Ti5GeAs2 in Cmcm by r²SCAN => volume 15.9 Å³/atom
EuAsO2I in Cmcm by r²SCAN => density 6.23 g/cm³, energy above competing phases 99 meV/atom, cohesive energy 4.26 eV/atom
monoclinic YO(OH) by PBE => density 4.49 g/cm³, energy above competing phases -11 meV/atom, cohesive energy 5.82 eV/atom
Al6C3N2 in R-3m by r²SCAN => formation energy -0.63 eV/atom
TbCuO2 in P63/mmc, temperature: 1200 by PET-OMat corrected by r²SCAN => difference between the largest and the smallest expansion along the cell's axes, from 300 K to 1200 K, in dynamics under a potential corrected by DFT 2.0 10⁻⁶/K, size of the mean linear thermal expansion from 300 to 1200 K 5.4 10⁻⁶/K
RbNaBe2As2 in P-3m1 by r²SCAN => density 3.56 g/cm³, energy above competing phases 37 meV/atom, cohesive energy 3.03 eV/atom
cubic spinel ZnGa2O4 by r²SCANh => magnetic moment 0.00 μB/atom
CsB2O3F in P3 by HSE06 => calculated least direct gap 6.72 eV, density 3.64 g/cm³
LiNbO2 in P63/mmc by r²SCAN => volume 9.5 Å³/atom [experiment: volume = 9.66 Å³/atom (diffraction)]
K2LiSb in Cmcm by HSE06 => volume 35.7 Å³/atom
K3TaS4 in I-43m by HSEsol => calculated least direct gap 3.43 eV, density 3.11 g/cm³, energy above competing phases 35 meV/atom
SrHf(BO3)2 in P21/m by DD-r²SCANH with spin-orbit coupling => excess of the least direct gap over the band gap by DD-r2SCANH 0.03 eV
Si5B2Se in I-42m by PBE => magnetic moment 0.00 μB/atom
K2LiRhF6 in Fm-3m by HSE06 => calculated least direct gap 4.45 eV
MnSnF6 in R-3 by r²SCAN => formation energy -2.82 eV/atom
KCoO2 in I-4 by r²SCAN+U => calculated least direct gap 1.32 eV
K2Ag3Au3Se4 in P-3m1 by HSE06 => volume 31.1 Å³/atom
Na3CoF6 in P21/c, no spin by r²SCAN+U => density 3.45 g/cm³
AgSr2O3 in Immm by r²SCAN => calculated band gap 0.00 eV
NiPtAl2 in Fm-3m by PBE => volume 13.5 Å³/atom
BaAgGe in P-6m2 by r²SCAN => magnetic moment 0.00 μB/atom
Cs2Fe2O3Se in R32, transition: Néel by r²SCAN linear response => Curie-Weiss temperature by linear response -1689 K, magnon bandwidth by linear response 208 meV, magnon speed by linear response 71.8 km/s
cubic dinitrogen tetroxide (NO2) by PBE+D3 => magnetic moment 0.00 μB/atom
Lu4N2S3 in Pnnm by r²SCAN => magnetic moment 0.00 μB/atom